r2SCAN+rVV10 run on orthorhombic C₅H₃NI₂ [No. 42] finished: V/N = 16 Å³/atom [expt.: volume = 16.30 Å³/atom (148 K, diffraction)]
r2SCAN+rVV10 run on NaLiZn2Br6 [C2/c] finished: V/N = 27 Å³/atom
r2SCAN+rVV10 run on monoclinic CsEuPSe₄ [No. 11] finished: V/N = 31 Å³/atom
r²SCAN run on Y2Cu6Ga [P-3m1] finished: V/N = 16 Å³/atom
r2SCAN+rVV10 run on monoclinic Tl₄SIF [No. 11] finished: V/N = 30 Å³/atom
r²SCAN run on Cu2HgMnS4 [I-42m] finished: V/N = 20 Å³/atom
r²SCAN run on hexagonal Y₆RuSn₂ [No. 189] finished: V/N = 28 Å³/atom
r2SCAN+U run on tetragonal Rb₄KPu₃O₁₂ [No. 87] finished: V/N = 17 Å³/atom
r²SCAN run on Y11Au4Al9 [Cmmm] finished: V/N = 23 Å³/atom
r²SCAN run on tetragonal Y₂MgAu₄Si₃ [No. 115] finished: V/N = 19 Å³/atom
r²SCAN run on Ca2Pt3CuSn4 [P-4m2] finished: V/N = 22 Å³/atom
r²SCAN run on tetragonal Au₄InSn₂Sb [No. 139] finished: V/N = 23 Å³/atom